Computed values

- InPd3Mg4 [No. 123], +2.4% uniaxial strain parallel to [001]: GGA-PBEsol (remark: doubtful) strain energy E_s 0.364 meV atom⁻¹
- YAs [Pm-3m], on the lattice of YSb: HSE06 calculated E_g 0.00 eV
- BiMgKI6 [No. 149], (0001) in-plane biaxial strain of +1%: HSE06 calculated minimum direct band gap 3.618 eV, reciprocal of the direction-averaged inverse hole effective mass 2.808 m0, strain energy E_s 0.690 meV atom⁻¹, direction-averaged in-plane stress σ_ip (positive for tension) 0.254 GPa
- VRbBr6 [No. 216]: PET-OMat-S (machine-learned potential) (remark: without LO-TO splitting) highest Γ-point phonon frequency 218 1/cm
- AlCu5AgRh [No. 25], under +1.12% shear between [010] and [001]: N12 DOS near E_F (about ±0.2 eV) 0.389 states/eV per atom
- Mg4SSe3 [No. 156]: HSE03 calculated minimum direct band gap 3.581 eV
- CBr4N2S3 [No. 33]: optB88-vdW calculated minimum direct band gap 1.166 eV
- NiCu3Nb2 [No. 194]: GGA-PBEsol V/N 13.1 A^3/atom
- B-tantala, (100) in-plane biaxial strain of +1%: CHGNet 0.3.0 (machine-learned potential) strain energy E_s 1.530 meV atom⁻¹, direction-averaged in-plane stress σ_ip (positive for tension) 2.011 GPa
- ZnMgSSe [No. 10]: GGA-PBEsol calculated E_g 0.00 eV
- Mg2GeS4 [No. 164], using the Mg2SiS4 cell parameters: DD-RSH-CAM calculated minimum direct band gap 3.381 eV
- Nb3Ni2 [P63/mmc], +3.38% shear strain between [11-20] and [0001]: LDA DOS near E_F (about ±0.2 eV) 1.301 states/eV per atom
- OsBaF6 [No. 166], under an applied pressure of 5 GPa: HSE06 (remark: doubtful: the result may have an error that comes from the set-up or the analysis) maximum local spin moment 1.231 μ_B
- SnZn7Ba2 [No. 115]: r²SCAN DOS near E_F (about ±0.2 eV) 0.586 states/eV per atom
- bromine [No. 64], under an applied pressure of 2 GPa: HSE06+D3 V/N 29.4 A^3/atom [experiment: Br (Cmce) at ambient pressure: volume = 32.57 Å³/atom (123 K, diffraction)]
- CoFe3AlZr [No. 160]: GGA-PBEsol (remark: not the ground state) formation enthalpy -0.32 eV/atom